Computed values

PET-OMat-S (machine-learned potential) run on PdTeSe (space group P21/m) finished: V/N = 23 A^3/atom
DFT-r2SCAN run on Ni4Cu3Zn (space group I4/mmm) finished: V/N = 11 A^3/atom
EAM (force field) run on W6CoNi3Al6 (space group P-6) finished: V/N = 16 A^3/atom
vdW-DF-C09 run on SrLa2 (space group P-3m1) finished: V/N = 39 A^3/atom
DFT-r2SCAN run on TaMn2Al (space group Fm-3m) (remark: doubtful) finished: V/N = 14 A^3/atom
PET-OMAD-S (machine-learned potential) run on LaCuIn3 (space group Fmm2) finished: V/N = 23 A^3/atom
r2SCAN+D3(BJ) run on Pt3Sn2SeS9 (space group Cm) finished: V/N = 21 A^3/atom
r2SCAN+rVV10 run on NaMgCuF6 (space group P312) finished: V/N = 12 A^3/atom
DFT-r2SCAN run on Cu2SnS3 (space group Fdd2) finished: V/N = 20 A^3/atom; vs measured: Cu2SnS3 (Cc): volume = 20.06 Å³/atom (293 K, diffraction)
SevenNet-l3i5 (machine-learned potential) run on Au4Ag (space group C2/m) (remark: doubtful) finished: V/N = 18 A^3/atom
PET-OMAD-S (machine-learned potential) run on Sr5Ca2 (space group C2/m) finished: V/N = 48 A^3/atom
DFT-r2SCAN run on ScNbC2 (space group P63/mmc) finished: V/N = 12 A^3/atom
PET-OMat-S (machine-learned potential) run on MnPd3PtZn3 (space group Pmmm) finished: V/N = 15 A^3/atom
r2SCAN+rVV10 run on KAsF6 (potassium hexafluoroarsenate) (space group C2/m) finished: V/N = 14 A^3/atom; vs measured: KAsF6 (R-3): volume = 14.17 Å³/atom (291 K, diffraction)
PET-OMat-S (machine-learned potential) run on AgAsS (space group Pnma) finished: V/N = 24 A^3/atom
PET-OMat-S (machine-learned potential) run on ZnAl (space group P4/nmm) finished: V/N = 16 A^3/atom
vdW-DF3-opt2 run on Zr6NbBi (space group Amm2) finished: V/N = 22 A^3/atom
HSE06+D3 run on Bi2STeCl2 (space group Cm) finished: V/N = 31 A^3/atom
MACE-MPA-0 (machine-learned potential) run on BaSrPd2Te2 (space group Pc) finished: V/N = 29 A^3/atom
SevenNet-l3i5 (machine-learned potential) run on Ba2CaUO6 (space group P21/c) finished: V/N = 17 A^3/atom
r2SCAN+D3(BJ) run on Li6SnSi2F18 (space group P3) finished: V/N = 10 A^3/atom
DFT-PBEsol run on TiIr2 (space group Pnma) finished: V/N = 14 A^3/atom
HISS+SOC run on ZrSe (space group P63/mmc) finished: V/N = 20 A^3/atom
DFT-r2SCAN run on MgCd2ZnO4 (space group C2/m) finished: V/N = 11 A^3/atom
rigid-ion Morse (force field) run on SrMg5O6 (space group C2/m) finished: V/N = 11 A^3/atom
DFT-r2SCAN run on RuIrNi2Al4 (space group R-3m) finished: V/N = 13 A^3/atom
PET-MAD-S 1.6 (machine-learned potential) run on Mg3S2Se (space group Cm) finished: V/N = 24 A^3/atom
HISS run on Heusler HfPd2Sn finished: V/N = 18 A^3/atom
r2SCAN+SOC run on Ti2PdSi2 (space group P4/mbm) finished: V/N = 15 A^3/atom
DFT-PBEsol run on CsRb2TcO4 (space group I-42m) finished: V/N = 21 A^3/atom
DFT-PBEsol run on SrPbCrReO6 (space group F-43m) (remark: doubtful) finished: V/N = 12 A^3/atom
DFT-PBEsol run on Co4Ni (space group Immm) finished: V/N = 10 A^3/atom